{"formula": "intermetallic VRu3", "sg": "I4/mmm", "xc": "PBEsol", "atomic volume [Å³/atom]": 13.3}
{"formula": "CHBr3", "sg": "P63", "case": "at 3 GPa", "xc": "PET-OMat-S+D3(BJ) (machine-learned potential)", "atomic volume [Å³/atom]": 19.9}
{"formula": "SnPdTe3Se", "sg": "P3m1", "case": "-0.75% biaxial strain in the (0001) plane", "xc": "MACE-MPA-0 (machine-learned potential)", "atomic volume [Å³/atom]": 26.5}
{"formula": "ruthenium silver phosphide (RuAgP)", "sg": "F-43m", "xc": "LDA", "atomic volume [Å³/atom]": 14.7}
{"formula": "C16H4F6P2Te2", "sg": "P-1", "xc": "rVV10", "atomic volume [Å³/atom]": 13.4}
{"formula": "intermetallic TiRhCoTl", "sg": "I-4m2", "xc": "PBEsol", "atomic volume [Å³/atom]": 14.9}
{"formula": "Al5N2PAs2", "sg": "R3m", "case": "R3m order with 30% unlike pairs", "xc": "r²SCAN", "atomic volume [Å³/atom]": 17.0}
{"formula": "hafnium titanium phosphide (HfTiP)", "sg": "P-62m", "case": "-0.5% uniaxial strain along [11-20]", "xc": "PBEsol", "atomic volume [Å³/atom]": 15.6}
{"formula": "Mg4Sn3GeAs8", "sg": "P1", "xc": "HSE06", "atomic volume [Å³/atom]": 26.8}
{"formula": "NbMo3Se2Te6", "sg": "P3m1", "xc": "vdW-DF2", "atomic volume [Å³/atom]": 28.4}
{"formula": "K2MoOCl5", "sg": "I4mm", "xc": "r²SCAN", "atomic volume [Å³/atom]": 25.6, "expt.": "K2MoOCl5 (Pnma): volume = 25.21 Å³/atom (diffraction)"}
{"formula": "cesium lithium tantalum selenide (CsLi3Ta4Se12)", "sg": "Im-3", "xc": "PBEsol", "atomic volume [Å³/atom]": 22.2}
{"formula": "Cs3SF", "sg": "Pm-3m", "xc": "TM", "atomic volume [Å³/atom]": 34.9}
{"formula": "yttrium tungsten nitride (YWN3)", "sg": "P21/m", "xc": "SevenNet-l3i5 (machine-learned potential)", "atomic volume [Å³/atom]": 15.5}
{"formula": "hafnium nickel zinc germanide (HfNi4Zn2Ge)", "sg": "P4/mmm", "xc": "HSE06", "atomic volume [Å³/atom]": 12.9}
{"formula": "Cd3Zn2STe4", "sg": "Cm", "case": "at 1 GPa", "xc": "HSE06", "atomic volume [Å³/atom]": 29.9}
{"formula": "barium samarium germanide (BaSmGe2)", "sg": "Cmcm", "xc": "PET-OMat-S (machine-learned potential)", "atomic volume [Å³/atom]": 29.1}
{"formula": "cobalt palladium germanide (Co3Pd2Ge3)", "sg": "P3m1", "xc": "PBEsol", "atomic volume [Å³/atom]": 13.2}
{"formula": "lanthanum iridium oxide (La4IrO7)", "sg": "C2/m", "case": "at 8 GPa", "xc": "PBEsol", "atomic volume [Å³/atom]": 14.2}
{"formula": "Nb2CoNi2Si4", "sg": "P3m1", "xc": "r²SCAN", "atomic volume [Å³/atom]": 14.5}
{"formula": "intermetallic Re3Pt12Ni", "sg": "P4/mmm", "xc": "PET-OMat-S (machine-learned potential)", "atomic volume [Å³/atom]": 15.2}
{"formula": "PNO", "sg": "I212121", "xc": "r²SCAN", "atomic volume [Å³/atom]": 12.4}
{"formula": "ZrSnSe2Te2", "sg": "P2/m", "xc": "LDA", "atomic volume [Å³/atom]": 27.7}
{"formula": "C4H4N8O2", "sg": "P21/c", "case": "at 4.5 GPa", "xc": "r²SCAN+D3(BJ)", "atomic volume [Å³/atom]": 8.4, "expt.": "C4H4N8O2 (P21/c) at ambient pressure: volume = 10.03 Å³/atom (153 K, diffraction)"}